First-principles data

r2SCAN0 gives B20 RuGe (P2_13, no. 198) (remark: doubtful) a theoretical widest band gap in the vicinity of the Fermi level of 1.493 eV and a theoretical HOMO-LUMO gap of 1.493 eV. When it is measured, the band gap is 0.15 eV (B20 cubic, ceramic, electrical resistivity).
r²SCAN gives MgBeSi2As3P (P1, no. 1) a S-wave velocity of the polycrystalline material of 3.617 km/s and an elastic Debye temperature θD of 436.9 K.
HISS gives a manganese atom occupying a vanadium lattice site (Mn_V) in titanium vanadium nitride (Ti3VN4) (Cmmm, no. 65) (1-in-4 replacement) (remark: doubtful: the cell isn't fully relaxed) a N(E) within ~0.4 eV of EF of 0.185 states/eV per atom, a spin polarization P close to the Fermi level of -60.64 %, a cell spin magnetic moment of 8.188 Bohr magnetons and a highest spin moment of any atom of 4.223 Bohr magnetons.
r2SCAN+rVV10 gives Sb substituting for As (next to 4 In) in In3GaPAs3 (P1) (1 in 12) a substitutional energy of 0.67 eV.
vdW-DF3-opt1 gives a (10-10)-oriented surface of intermetallic Y3CuAl5 (P-62m, no. 189) (18.1 Å thick film) a N(E) within ~0.2 eV of EF of 0.439 states/eV per atom.
SG4 gives a neutral vacancy on the arsenic sublattice (V_As) (next to 2 Al and 2 Ga) in Ga3AlAs2Sb2 (C2, no. 5) (supercell size: 48 atoms, reference: pure elements) (remark: doubtful) a formation energy of 2.74 eV.
PBEsol predicts that a (10-11) film of Ta5Nb2Ni6 (about 8 Å thick (on the ordered crystal's own axes), with Ti for the outermost Nb) has a magnetic moment of 0.04 μB/atom.
BEEF-vdW gives a neutral vacancy on the zinc sublattice (V_Zn) (site 3 of 4) in intermetallic Mg3ScZn8 (P3m1, no. 156) (cell size N_atoms = 36) a N(E) within ~0.4 eV of EF of 0.381 states/eV per atom.
Stillinger-Weber (force field) predicts that Cd4HgSSe4 (Imm2) has a V/N of 27.2 Å3/atom.
HSE06 predicts that intermetallic ScPt2Sn (P6_3/mmc, no. 194) has a N(E) within ~0.4 eV of EF of 0.319 states/eV per atom.
SevenNet-0 (machine-learned potential) gives indium oxide (In2O3) (C2/m, no. 12) a formation energy from the elements of -1.55 eV atom⁻¹. When In2O3 (cubic, Ia-3) is measured, the formation enthalpy is -925.79 kJ/mol (298.15 K).
r²SCAN gives a (100)-oriented surface of magnesium gallium arsenide (MgGaAs) (C2, no. 5) (7.4 Å thick film) a conduction band minimum below the vacuum level of 4.25 eV.
HSEsol gives a neutral vacancy on the barium sublattice (V_Ba) in barium copper tin antimonide (Ba2Cu4SnSb3) (P-4m2, no. 115) (cell size N_atoms = 30) a N(E) within ~0.4 eV of EF of 0.327 states/eV per atom.
SevenNet-0 (machine-learned potential) gives a neutral vacancy on the sulfur sublattice (V_S) (site 3 of 4) in niobium tungsten molybdenum sulfide (NbW2MoS8) (Pmm2, no. 25) (supercell size: 24 atoms, reference: pure elements) (remark: doubtful: it includes the strain energy of another functional's geometry) a formation energy of 2.28 eV.
MS-PBEl predicts that Ag4Hg2Sn2SeS7 (P1, no. 1) (remark: doubtful: it includes the strain energy of another functional's geometry) has a formation energy from the elements of -0.16 eV atom⁻¹.
HSE06 predicts that neutral antisite iodine on the bromine sublattice (I_Br) in a sheet of AcFBrI (cell size N_atoms = 36) (remark: doubtful) has an E_vac − E_VBM of 7.38 eV.
LAK gives a palladium atom occupying a platinum lattice site (Pd_Pt) (site 1 of 2) in intermetallic Pt4Au3 (R-3m, no. 166) (6.25% Pd substitution) a N(E) within ~0.4 eV of EF of 0.904 states/eV per atom.
r²SCAN predicts that intermetallic V3Mo2Cr4 (P-3m1, no. 164) has a theoretical bandgap of 0.00 eV.
vdW-DF2 predicts that a (100)-oriented surface of CdHg2SSe2 (Cmc2_1, no. 36) (12.8 Å thick film) has an E_vac − E_VBM of 5.87 eV.
PET-OMat-S (machine-learned potential) gives a neutral In interstitial in NaScIn2Cl6 (R3) (30-atom cell, from the pure elements) a formation energy of 1.21 eV.
SCAN+rVV10 gives HfTiVTa2C5 (Pm, no. 6) (remark: doubtful: it includes the strain energy of another functional's geometry) an excess enthalpy over a mechanical mixture of R3m Ti2VTa2C5 and R3m Hf2VTa2C5 of 10.88 meV per atom.
PET-OMat-S (machine-learned potential) predicts that Cu4ScInAl2S4Se4 (C2) has an elastic Debye temperature θD of 278.5 K.
SOGGA predicts that a (110)-oriented surface of intermetallic Ru3RhAl4 (P4/mmm, no. 123) (8.4 Å thick film) (remark: doubtful: it includes the strain energy of another functional's geometry) has a surface energy per unit area of 2.67 J m-2.
PBEsol gives a neutral vacancy on the oxygen sublattice (V_O) (next to 3 Mg and 3 Ni) in magnesium nickel oxide (Mg5Ni3O8) (R-3m, no. 166) (cell size N_atoms = 32) a cell spin magnetic moment of 10.09 Bohr magnetons and a highest spin moment of any atom of 1.502 Bohr magnetons.
MACE-MPA-0 (machine-learned potential) predicts that Nb substituting for Ti (13-fold site) in Ti4In2C (I41/amd) (1 in 16) has a substitutional energy of 0.37 eV.
r2SCAN+rVV10 gives the neutral bismuth self-interstitial (Bi_i) in barium magnesium bismuth hydride (BaMgBiH) (P3m1, no. 156) (supercell size: 32 atoms, reference: pure elements) a formation energy of 3.67 eV.
PBEsol predicts that francium rubidium oxide (FrRbO4) (C2/m, no. 12) has a bulk modulus B0 of 20 GPa.
OFR2 predicts that a gallium atom occupying a zinc lattice site (Ga_Zn) in zinc carbide (ZnC) (P6_3/mmc, no. 194) (6.25% Ga substitution) has a N(E) within ~0.4 eV of EF of 0.138 states/eV per atom.
PBEsol gives a neutral vacancy on the selenium sublattice (V_Se) (next to 4 Hg) in Hg3Zn3S4Se2 (Cm, no. 8) (cell size N_atoms = 36) an average outward breathing displacement of the defect's nearest neighbours of -0.437 Å and a maximum host-atom displacement of 0.815 Å.
LAK gives the (100) surface of GaAl4N5 (I-4) (13.9 Å film) a theoretical min. direct gap of 1.402 eV.
MACE-MPA-0 (machine-learned potential) gives a neutral Ge vacancy (10-fold site) in Ti5Ge3 (Fmmm) (32-atom cell, Ti-rich) a formation energy of 2.57 eV.
LDA predicts that a neutral Te-on-Hf antisite (11-fold site) in Hf6PtTe2 (P31m) (27-atom cell) has a N(E) within ~0.4 eV of EF of 0.659 states/eV per atom.